Task: estimate the r2SCAN+rVV10 result for Co2AlGe2 (P-3m1, trigonal).
Answer: calculated VBM–CBM gap 0.00 eV

Task: estimate the HSE06 hybrid DFT result for LaBO3 (Pnma).
Answer: calculated VBM–CBM gap 6.68 eV

Task: estimate the HSE06 hybrid DFT result for CdTeSe (P213).
Answer: calculated VBM–CBM gap 1.22 eV

Q: What does HSE06 hybrid DFT give for KNaLi2Mg2Si2S8 (Pca2_1, orthorhombic)?
A: The calculated VBM–CBM gap is 4.75 eV.

Q: What does r2SCAN meta-GGA give for GdCoO3 (R-3c, rhombohedral)?
A: The calculated VBM–CBM gap is 0.78 eV.

Q: What does DD-RSH-CAM with spin-orbit coupling give for RbLaIn4I8 (I-4, tetragonal)?
A: The calculated VBM–CBM gap is 3.16 eV.

Task: estimate the HSE06 hybrid DFT result for ordered Ge0.875Si0.125 (P-43m, cubic).
Answer: calculated VBM–CBM gap 0.84 eV

Q: What does HSE06 hybrid DFT give for Ba(O2)3 (C2/c, monoclinic)?
A: The calculated VBM–CBM gap is 1.23 eV.

Q: What does HSE06 hybrid DFT give for BeO (Fm-3m)?
A: The calculated VBM–CBM gap is 10.39 eV.
Experimentally, BeO (wurtzite, P63mc) has a band gap of 10.6 eV.

Q: What does r2SCAN meta-GGA give for Ta4V2C (Fd-3m, cubic)?
A: The calculated VBM–CBM gap is 0.00 eV.

Task: estimate the r2SCAN+rVV10 result for KCaCu2Sb2 (P-3m1, trigonal).
Answer: calculated VBM–CBM gap 0.00 eV

Q: What does B3LYP give for BaZrN2 (P4/nmm)?
A: The calculated VBM–CBM gap is 2.60 eV.
In experiments on it, the band gap is 1.97 eV (polycrystal, optical absorption edge).